With PBE, we obtain for 2H-LiNbS$_2$ (at a pressure of 4 GPa) a volume of 15.2 Å³ per atom. As measured, LiNbS2 (P63/mmc) at ambient pressure has a volume of 15.49 Å³/atom (diffraction). With rev-vdW-DF2, we obtain for Ge$_2$SSe in Pmn2$_1$ (-1.5% isotropic strain within the (010) plane) a volume of 21.8 Å³ per atom. Calculations on PtPdNiSi$_6$ in Imm2 with PBEsol yield a volume of 15.0 Å³ per atom. With MACE-MPA-0 (machine-learned potential), we obtain for Ir$_2$Ni$_2$SiGe in P3m1 (at a pressure of 2.5 GPa) a volume of 12.7 Å³ per atom. Calculations on PtFe in R$\bar{3}$m with PBE yield a volume of 14.1 Å³ per atom. In the lab, PtFe (P4/mmm) shows a volume of 13.80 Å³/atom (diffraction). Calculations on Zr$_2$CN in P4/mmm with PBEsol yield a volume of 12.3 Å³ per atom. Calculations on WMo$_3$N$_2$ in C2/m with SevenNet-l3i5 (machine-learned potential) yield a volume of 12.2 Å³ per atom. With LDA, we obtain for KBiTi2O6 in Fm-3m a volume of 11.4 Å³ per atom. With PET-OMat-S (machine-learned potential), we obtain for AlNbRu$_6$ in P4/mmm (+3.6% isotropic strain within the (001) plane) a volume of 14.7 Å³ per atom. Calculations on yttrium chromite in Pnma (-2% isotropic strain within the (100) plane) with r2SCAN (remark: not the ground state) yield a volume of 10.7 Å³ per atom. With PBE, we obtain for In$_2$GaAl$_4$Sb$_7$ in Imm2 a volume of 31.9 Å³ per atom. With r2SCAN, we obtain for Ti$_3$CN$_2$ in Fmmm a volume of 9.7 Å³ per atom. With PBEsol, we obtain for L12 MnPt$_3$ a volume of 14.5 Å³ per atom. Measurements on it find a volume of 14.83 Å³/atom (diffraction). Calculations on Si$_6$C$_5$Ge in Cm (-4.5% isotropic strain within the (010) plane) with PBEsol yield a volume of 11.1 Å³ per atom. With PBE+D3(BJ), we obtain for Ga2Al2P3As in Pm a volume of 21.1 Å³ per atom. With PET-OMat-S (machine-learned potential), we obtain for Au$_3$In$_4$Sn$_2$ in P$\bar{3}$m1 (ordered P$\bar{3}$m1 structure with 67% unlike-atom pairs) a volume of 25.2 Å³ per atom. With PET-OMat-S (machine-learned potential), we obtain for NbWMo in Fmm2 a volume of 16.7 Å³ per atom. With PBEsol, we obtain for Pb$_3$SnTi$_2$O$_9$ in Pm a volume of 12.9 Å³ per atom. Calculations on PbHg$_3$SeTe$_3$ in P4/mmm (at a pressure of 6 GPa) with PET-OMAD-S (machine-learned potential) yield a volume of 25.2 Å³ per atom. With LDA, we obtain for Ba2CaMoO6 in I4/m a volume of 14.1 Å³ per atom. In experiments on Ba2CaMoO6 (Fm-3m), the volume is 14.71 Å³/atom (diffraction). Calculations on Pb2ZrTiO6 in Pmm2 with r2SCAN yield a volume of 13.8 Å³ per atom. With PBE, we obtain for In$_2$Al$_2$AsPSb$_2$ in Pmm2 (uniaxial [100] strain of -1.5%) a volume of 28.6 Å³ per atom. Calculations on HgZn$_2$Sn in F$\bar{4}$3m with PBE yield a volume of 21.8 Å³ per atom. With PBEsol, we obtain for LiAg$_2$PS$_4$ in I$\bar{4}$2m a volume of 20.6 Å³ per atom.